Q: What does HSE give for Ba2Cd(BO3)2 [C2/m]?
A: The theoretical minimum direct band gap is 4.99 eV, the theoretical band gap with SOC is 4.99 eV, the theoretical density is 5.55 g/cm³ and the formation energy ΔEcp relative to the most competing phases is -16 meV per atom.

Q: What does HSE give for orthorhombic MoCu2O4 [No. 70]?
A: The theoretical minimum direct band gap is 2.29 eV and the theoretical band gap with SOC is 2.28 eV.

Q: What does HSE give for monoclinic SiTeS [No. 14]?
A: The theoretical minimum direct band gap is 3.01 eV, the theoretical band gap with SOC is 2.89 eV, the theoretical density is 3.05 g/cm³ and the formation energy ΔEcp relative to the most competing phases is 28 meV per atom.

As measured, Cu2ZnGeSe4 (phase not stated) has a band gap of 1.63 eV (direct). As measured, Cu2ZnGeSe4 (I-4) has a band gap of 1.38 eV (powder, diffuse reflectance).
Task: estimate the HSE result for stannite Cu2ZnGeSe4 [I-42m].
Answer: theoretical minimum direct band gap 0.85 eV and theoretical band gap with SOC 0.76 eV

Q: What does HSE give for tetragonal SnZnCuAgTe4 [No. 82]?
A: The theoretical minimum direct band gap is 0.62 eV and the theoretical band gap with SOC is 0.37 eV.

Q: What does HSE give for BiTeSe [P21/c]?
A: The theoretical minimum direct band gap is 0.78 eV and the theoretical band gap with SOC is 0.00 eV.

Task: estimate the HSE result for triclinic RbSb2Se4 [No. 2].
Answer: theoretical minimum direct band gap 2.02 eV

Task: estimate the r2SCAN+U result for monoclinic V3CaO5 [No. 11].
Answer: theoretical minimum direct band gap 0.41 eV

Q: What does HSE give for Ca3ZrSi2O9 [P21/c]?
A: The theoretical minimum direct band gap is 6.46 eV.

Q: What does HSE give for Gd2ICl5 [Pm]?
A: The theoretical minimum direct band gap is 3.55 eV.

Experimentally, Pb4SeBr6 (Imm2) has an optical gap of 2.62 eV (at an unstated temperature).
Q: What does HSE give for monoclinic Pb4SeBr6 [No. 8]?
A: The theoretical minimum direct band gap is 2.74 eV.

Task: estimate the HSE result for tetragonal ordered BeTe0.5Se0.5 [No. 122].
Answer: theoretical minimum direct band gap 2.95 eV and theoretical band gap with SOC 2.74 eV

Task: estimate the HSE06+D3 result for tetragonal CdBaAsH [No. 129].
Answer: theoretical minimum direct band gap 1.31 eV, theoretical band gap with SOC 1.24 eV, theoretical density 6.26 g/cm³ and formation energy ΔEcp relative to the most competing phases 6 meV per atom

Task: estimate the HSE result for 1:2 ordered perovskite barium calcium niobate.
Answer: theoretical minimum direct band gap 4.42 eV

Task: estimate the r²SCAN result for hexagonal perovskite Ru2ZnBa3O9.
Answer: theoretical minimum direct band gap 1.40 eV

Task: estimate the HSE result for tetragonal MnCd4TeSe4 [No. 82].
Answer: theoretical minimum direct band gap 1.80 eV